{"compound": "TaNiAgAl", "space_group": "F-43m", "method": "DFT-HSE06", "lowest optical phonon at the zone centre (negative if imaginary) [cm⁻¹]": 142.8}
{"compound": "W6Ru7", "space_group": "R-3m", "method": "DFT-r2SCAN", "remark": "without LO-TO splitting", "top optical phonon [cm⁻¹]": 321}
{"compound": "In4Ga2AlAs7", "space_group": "C2", "system": "+1.6% biaxial strain parallel to (001)", "method": "DFT-PBEsol", "energy relative to the unstrained cell [meV/atom]": 3.896, "mean in-plane stress, positive in tension [GPa]": 1.571}
{"compound": "Ga2F3", "space_group": "C2/m", "method": "DFT-r2SCAN", "energy of formation [eV per atom]": -2.15}
{"compound": "C2Cl4N3P", "space_group": "Cmcm", "system": "at 1 GPa", "method": "PET-MAD-S 1.6+D3(BJ) (machine-learned potential)", "volume [Å³ per atom]": 18.0}
{"compound": "SrYAgSe3", "space_group": "Cmcm", "method": "MACE-MPA-0 (machine-learned potential)", "shear modulus (Hill average) [GPa]": 17.57, "Young's modulus (Hill average) [GPa]": 46.21, "Poisson's ratio (Hill average)": 0.315, "longitudinal speed of sound in a polycrystal [km/s]": 3.426, "transverse speed of sound in a polycrystal [km/s]": 1.780, "elastic Debye temperature [K]": 200.2}
{"compound": "TiCrPd4", "space_group": "C2/m", "method": "DFT-PBEsol", "remark": "not the ground state", "net moment [μB per atom]": 0.40}
{"compound": "CaPbSeS", "space_group": "P4mm", "method": "DFT-PBEsol", "hole mass (harmonic mean over directions) [m_e]": 0.095, "shear modulus (Hill average) [GPa]": 31.79, "Young's modulus (Hill average) [GPa]": 80.29, "elastic constant C11 [GPa]": 99.41, "elastic constant C12 [GPa]": 52.10}
{"compound": "CrZn", "space_group": "P4/nmm", "system": "up-down-up-down spin configuration", "method": "rMS-RPBEl", "remark": "doubtful: it includes the strain energy of another functional's geometry", "energy relative to the parallel start [meV per Cr atom]": -0.001}
{"compound": "D022 VAl3", "space_group": "I4/mmm", "system": "-1% biaxial strain in the (110) plane", "method": "DFT-r2SCAN", "lattice constant a [Å]": 3.728, "lattice constant c [Å]": 8.153, "density [g/cm³]": 3.866, "mean distance to the nearest neighbour [Å]": 2.620, "shortest distance from Al to its first shell of neighbours [Å]": 2.620, "longest distance from Al to its first shell of neighbours [Å]": 2.762, "measured": "unstrained VAl3 (D0_22, I4/mmm): a = 3.78, c = 8.33 Å"}
{"compound": "Sr2CuFeO3Se", "space_group": "P4/nmm", "system": "on the lattice of Ca2CuFeO3Se", "method": "DFT-HSE06", "largest spin moment on one atom [μB]": 4.140, "measured": "unstrained Sr2CuFeO3Se (P4/nmm): ordered moment 4.07 μB (for Fe, 1.5 K, neutron powder diffraction)"}
{"compound": "Zr2MnCu", "space_group": "Immm", "system": "+1.5% biaxial strain parallel to (001)", "method": "SG4", "computed band gap [eV]": 0.00}